DFT results

Formula & Space group & Case & Functional & Remark & Result & observed \\
\hline
HfSnSiGeTe8 & - & sheet & PBEsol & - & electron affinity χ 4.55 eV & - \\
tetragonal InBaKP2 & P-4m2 & - & PBEsol & doubtful & DOS within ~0.2 eV of EF 0.153 states/eV per atom & - \\
rhombohedral ZnSiO3 & R32 & uniaxial [0001] strain of +3.6% & PBE & - & computed energy band gap 2.73 eV & - \\
tetragonal In2SbAs & P-4m2 & - & PET-MAD-S 1.6 (machine-learned potential) & - & compression modulus 49 GPa & - \\
Si & - & sheet & BLYP & doubtful & workfunction 4.23 eV & - \\
orthorhombic SnZnCSe & I2_12_12_1 & uniaxial [010] strain of -0.75% & PBE & - & unit cell dimension a 5.259 Å; b-axis length 5.286 Å; length of lattice vector c 11.43 Å; ρ 5.751 g cm⁻³; mean distance to the closest neighbouring atom 2.233 Å; min. C–1NN distance 2.057 Å & - \\
rhombohedral Sr2BN2Br & R-3m & (0001) biaxial strain, ε = -1% & PET-OMat-S (machine-learned potential) & - & E(ε) − E(0) 1.335 meV/atom; mean in-plane normal stress in the tension-positive convention -0.947 GPa & - \\
tetragonal GePb3 & P-4m2 & - & PBEsol & - & computed energy band gap 0.00 eV & - \\
triclinic Si9Ge3N16 & P1 & (100) biaxial strain, ε = -1% & r2SCAN & - & V/N 10.8 A^3/atom & - \\
monoclinic Bi4SSeTe4 & C2/m & at 8 gigapascals & GFN1-xTB (tight binding) & - & V/N 25.4 A^3/atom & - \\
15R-ZnS & R3m & at 3 gigapascals & PBEsol & - & computed lowest direct bandgap 2.266 eV & ZnS (F-43m) at ambient pressure: band gap 3.7 eV (295 K, optical transmission) \\
monoclinic MoZrS5 & Pm & - & PBE & doubtful: the cell's symmetry or starting geometry may have kept it from a lower structure & min. Mo–1NN distance 2.185 Å; largest Mo–ligand distance in the first coordination shell 2.557 Å & - \\
tetragonal PdCoMn2 & P4/mmm & uniaxial [001] strain of +1% & PBEsol & - & net spin moment 2.24 Bohr magnetons per atom & - \\
monoclinic PdTiTe2S2 & P2/m & - & PBEsol & - & V/N 21.3 A^3/atom & - \\
monoclinic Sn2GeSiO8 & Pm & (001) biaxial strain, ε = +1.5% & HSE06@PBE & - & computed lowest direct bandgap 2.754 eV & - \\
tetragonal Zr2Ba3Te7 & I4/mmm & - & PBEsol & - & unit cell dimension a 5.552 Å; length of lattice vector c 28.03 Å; ρ 5.718 g cm⁻³; mean distance to the closest neighbouring atom 2.986 Å & - \\
stishovite (SiO2) & - & - & WC & doubtful: it includes the strain energy of another functional's geometry & relative energy vs. the C2221 polymorph 77.46 meV/atom & - \\
face-centered cubic Au & - & - & SevenNet-l3i5 (machine-learned potential) & - & V/N 18.1 A^3/atom & volume 16.96 Å³/atom (diffraction) \\
rhombohedral Fe2BiAlO6 & R3 & in the ScBiFe2O6 lattice & PBE & - & largest local magnetic moment (spin contribution) 3.576 μB & - \\
tetragonal SnCaCl4 & P4/nmm & at 3 gigapascals & rev-vdW-DF2 & - & unit cell dimension a 5.169 Å; length of lattice vector c 10.36 Å; ρ 3.606 g cm⁻³; mean distance to the closest neighbouring atom 2.722 Å; min. Ca–1NN distance 2.855 Å; largest Ca–ligand distance in the first coordination shell 2.981 Å & - \\
Pb2HfSnO6 & P4/mmm & - & r2SCAN & - & ρ 9.730 g cm⁻³; mean distance to the closest neighbouring atom 2.211 Å; unit cell dimension a 4.110 Å; length of lattice vector c 8.158 Å; average distance from the Hf site to its 6 nearest neighbors 2.055 Å & - \\
BiCl3 & Pm-3m & -2% biaxial strain in the (001) plane & PBEsol & doubtful: the k-mesh, or the interpolation on it, may be too coarse & mean clamped-ion dielectric constant 5.138; long-wavelength refractive index n∞ averaged over polarisation directions 2.267 & - \\
berlinite (AlPO4) & P3121 & +1.6% biaxial strain in the (0001) plane, other dimensions held & CHGNet 0.3.0+D3(BJ) (machine-learned potential) & - & E(ε) − E(0) 0.968 meV/atom; mean in-plane normal stress in the tension-positive convention 0.734 GPa & - \\
tetragonal Nb2ZrHfO8 & P-4m2 & (001) biaxial strain, ε = -1.5% & PBE & doubtful & DOS within ~0.4 eV of EF 0.529 states/eV per atom & - \\